DFT results

[SevenNet-l3i5 (machine-learned potential)] CuSnBi (space group R-3m), P = 1.5 GPa: mean atomic volume = 24 Å^3/atom
[PET-OMat-S (machine-learned potential)] NbSiC2 (space group P3m1): mean atomic volume = 12 Å^3/atom
[HSE06] Nb2MnIr3 (space group Cmmm), ↑↑ spin arrangement: mean density of states in a window of roughly ±0.4 eV centred on EF = 0.433 states/eV per atom, degree of spin polarisation around EF = -36.89 %, maximum site-projected spin moment = 3.580 μB
[PBEsol] Co5NiSe8 (space group F-43m): ΔEf = -0.4 eV/atom
[r²SCAN0] GeSiO4 (space group I4_1md), (001)-plane biaxial strain: -3%: calculated bandgap energy = 7.0 eV
[SevenNet-0 (machine-learned potential)] MnFeCo2Ni4 (space group Pmm2): ΔEf = 0.0 eV/atom
[SevenNet-l3i5 (machine-learned potential)] Pb2STe (space group R3m), -1% biaxial strain in the (0001) plane: mean atomic volume = 31 Å^3/atom
[PBEsol] ZnPb4Se5 (space group R-3m): ΔEf = -0.5 eV/atom
[PBEsol] KF2H (space group R-3m): mean atomic volume = 17 Å^3/atom [experimental value: KF2H (I4/mcm): volume 13.68 Å³/atom (diffraction)]
[PET-OMat-S (machine-learned potential)] body-centered cubic Li: mean atomic volume = 20 Å^3/atom [experimental value: volume 21.05 Å³/atom (20 K, diffraction)]
[PBEsol] In3AlP2Sb2 (space group Cm): ΔEf = -0.1 eV/atom
[r2SCAN] LaAg5S4 (space group C2/m): electron effective mass = 0.14 mₑ
[PBEsol] SrCuPb (space group P63/mmc): crystal density = 7.564 g cm⁻³, average nearest-neighbour interatomic distance = 2.927 Å, unit cell dimension a = 4.652 Å, unit-cell edge length c = 8.396 Å, ⟨d⟩ from the Pb site to its 3 NNs = 2.686 Å
[HSE06] Zn4SSe3 (space group Pm): crystal density = 4.933 g cm⁻³, average nearest-neighbour interatomic distance = 2.410 Å
[PET-OMAD-S (machine-learned potential)] Ta6CrOsRu4 (space group Immm), at 6 GPa: mean atomic volume = 15 Å^3/atom
[HSE06] foordite (SnNb2O6), (001)-plane biaxial strain: +3%: calculated bandgap energy = 2.6 eV [experimental value: unstrained SnNb2O6 (C2/c): optical gap 2.33 eV (roughly, with about 2.45 eV in most powders from a flux, at an unstated temperature, by diffuse reflectance)]
[PBEsol] LaMn2Sn2 (space group I4/mmm): mean density of states in a window of roughly ±0.2 eV centred on EF = 0.831 states/eV per atom, maximum site-projected spin moment = 3.237 μB
[LDA] Sc6Zn6SnPb2 (space group C2/m), P = 9 GPa: calculated bandgap energy = 0.0 eV
[SevenNet-l3i5 (machine-learned potential)] K4TaNb3N8 (space group P-4): mean atomic volume = 19 Å^3/atom
[PBEsol] Si3C4 (space group C2/m): electron effective mass = 0.40 mₑ
[SCAN+rVV10] half-Heusler GdPdBi: calculated bandgap energy = 0.0 eV [experimental value: band gap 0.08 eV (polycrystal, Arrhenius slope of high-temperature resistivity)]
[r2SCAN] TlCu3Se2 (space group C2/m), (001)-plane biaxial strain: +3%: calculated direct band gap = 0.611 eV
[SevenNet-0 (machine-learned potential)] Ga4Al3PAs6 (space group R3m): ΔEf = -0.4 eV/atom
[r2SCAN] Co2Se3 (space group P21/m): ΔEf = -0.3 eV/atom
[HSE06] Fe9Al2Ga (space group C2/c): calculated bandgap energy = 0.0 eV
[PBEsol] Cd2SnHg3Te6 (space group Cm), P = 6 GPa: mean atomic volume = 25 Å^3/atom
[MACE-MPA-0 (machine-learned potential)] V4C2GaSn (space group P-6m2) (remark: without LO-TO splitting): highest-frequency Γ mode without LO–TO splitting = 549 cm-1
[EAM (force field)] Ti5Co6Ni (space group Immm), +1.5% shear, axes [010] and [100] (remark: doubtful: it relaxed to a cell whose proportions differ from the given one's by over 8%): strain energy per atom = 0.925 meV per atom, stress in shear = 1.449 GPa
[r2SCAN] L12 TiRh3, (110)-plane biaxial strain: +2.4%: mean atomic volume = 14 Å^3/atom [experimental value: unstrained TiRh3 (Pm-3m): volume 13.96 Å³/atom (diffraction)]
[PBEsol] ZnYGaSe2Te2 (space group C2) (remark: without LO-TO splitting): highest-frequency Γ mode without LO–TO splitting = 251 cm-1
[PBEsol] YSnGe (space group P6_3/mmc): ΔEf = -0.4 eV/atom
[r2SCAN] Ca2TiBiSe6 (space group R-3): crystal density = 4.937 g cm⁻³, average nearest-neighbour interatomic distance = 2.668 Å, unit cell dimension a = 7.279 Å, unit-cell edge length c = 17.83 Å, ⟨d⟩ from the Ca site to its 6 NNs = 2.955 Å